| Compound | Space group | Case | Theory | Remark | Result | experiment |
|---|---|---|---|---|---|---|
| HfGeTiO6 | P3m1, #156 | constrained to the HfZrTiO6 lattice | DFT (PBEsol) | - | computed direct gap Eg,dir 1.537 eV | - |
| Cs2AgGaCl6 | P-3m1, #164 | +1.6% strain applied along the [0001] axis | SCAN | - | computed direct gap Eg,dir 2.754 eV | - |
| ScGe2SbS5 | P3m1, #156 | - | HSEsol | - | computed direct gap Eg,dir 1.080 eV | - |
| SnHf3O8 | Cmmm, #65 | - | GLLB-SC | - | computed direct gap Eg,dir 5.380 eV | - |
| rock-salt lithium fluoride | - | - | PBE0@PBE | - | computed direct gap Eg,dir 12.32 eV | optical gap 12.6 eV (lowest exciton) |
| Pb2AsTaO6 | Amm2 | -1% uniaxial strain along [001] | HSE06@PBE | - | computed direct gap Eg,dir 2.240 eV | - |
| Bi2Te3 | - | sheet | HSE06@PBE | - | computed direct gap Eg,dir 1.753 eV | - |
| copper(I) oxide (Cu2O) | Pn-3m, #224 | biaxial ε∥ = -1.2%, (111) plane | HSEsol | - | computed direct gap Eg,dir 2.001 eV | unstrained Cu2O (Pn-3m): band gap 2.17 eV |
| cesium zirconium iodide (Cs2ZrI6) | Fm-3m, #225 | (001) in-plane biaxial strain of +1.6%, no out-of-plane cell relaxation | PBE0@PBE | - | computed direct gap Eg,dir 3.734 eV | - |
| YNbO4 | P-4m2 | - | GW (G0W0 from PBE) | - | computed direct gap Eg,dir 3.383 eV | YNbO4 (C2/c): band gap 4.1 eV |
| AlBN2 | Pmma, #51 | - | DFT-LDA | - | computed direct gap Eg,dir 2.620 eV | - |
| Sr2Cl2BrI | R3m, #160 | biaxial ε∥ = +3.6%, (0001) plane | DFT (PBEsol) | - | computed direct gap Eg,dir 4.261 eV | - |
| Ba2STe | R-3m | +1.5% biaxial strain in the (0001) plane | GW (G0W0 from PBE) | - | computed direct gap Eg,dir 3.188 eV | - |
| MgCd2ZnTe4 | Pm | at 4.5 GPa | PBE0@PBE | - | computed direct gap Eg,dir 2.769 eV | - |
| ScInGaN3 | Cm, #8 | biaxial ε∥ = +1.6%, (100) plane | DFT (PBEsol) | - | computed direct gap Eg,dir 1.362 eV | - |
| YScInN3 | I4mm | +4.5% biaxial strain in the (110) plane, other dimensions held | DFT (PBE) | - | computed direct gap Eg,dir 0.412 eV | - |
| spinel magnesium indium oxide | - | at 15 GPa | DFT-LDA | - | computed direct gap Eg,dir 2.329 eV | - |
| tetragonal barium peroxide | I4/mmm, #139 | +1.5% strain applied along the [110] axis | r2SCAN meta-GGA | - | computed direct gap Eg,dir 2.653 eV | - |
| CaMgOS | R3m | at 7.5 GPa | GW (G0W0 from PBEsol) | - | computed direct gap Eg,dir 3.964 eV | - |
| Rb5NaSe3 | P-62m | - | HSE06@PBE | - | computed direct gap Eg,dir 1.881 eV | - |
| beta-silicon nitride | P63/m, #176 | +2% strain applied along the [0001] axis | HSE06 hybrid DFT | - | computed direct gap Eg,dir 5.681 eV | unstrained Si3N4 (Fd-3m): band gap 5.05 eV |
| Pb2HfSnO6 | Pmm2 | on the lattice of Pb2TiSnO6 | HSE06 hybrid DFT | - | computed direct gap Eg,dir 3.651 eV | - |
| monteponite (cadmium oxide) | - | - | HSEsol | - | computed direct gap Eg,dir 1.919 eV | smallest direct gap 2.26 eV (polycrystal, optical, degenerate n-type, annealed at 900 C, Burstein-shifted, photocurrent spectroscopy) |
| cubic perovskite PTO | - | - | r2SCAN meta-GGA | - | computed direct gap Eg,dir 1.927 eV | - |
| rhombohedral perovskite cesium germanium trichloride | - | biaxial ε∥ = -1.5%, (0001) plane | r2SCAN meta-GGA | - | computed direct gap Eg,dir 2.319 eV | - |
| SnSSe | P3m1, #156 | - | HSE06 hybrid DFT | - | computed direct gap Eg,dir 1.592 eV | - |
| In2GaSb3 | Imm2, #44 | +3.6% strain applied along the [100] axis | r2SCAN meta-GGA | doubtful: the gap is so narrow that the bands may be crossed or inverted | computed direct gap Eg,dir 0.127 eV | - |
| LaMnBiO | P4/nmm, #129 | at 4 GPa | HSE06 hybrid DFT | - | computed direct gap Eg,dir 1.232 eV; maximum site-projected spin moment 4.301 μB | - |
| CdPbSeTe | P3m1 | - | RPBE | - | computed direct gap Eg,dir 1.338 eV | - |
| Ca3GeS | Imma, #74 | -3% strain applied along the [010] axis | HSE06@PBE | - | computed direct gap Eg,dir 1.142 eV | - |
| zinc-blende SiGe | - | biaxial ε∥ = +1.5%, (001) plane | GFN1-xTB (tight binding) | - | computed direct gap Eg,dir 1.799 eV | - |
| half-Heusler ScAuSn | F-43m | +3% uniaxial strain along [001], other dimensions held | GW (G0W0 from PBE) | doubtful: the gap is so narrow that the bands may be crossed or inverted | computed direct gap Eg,dir 1.060 eV | - |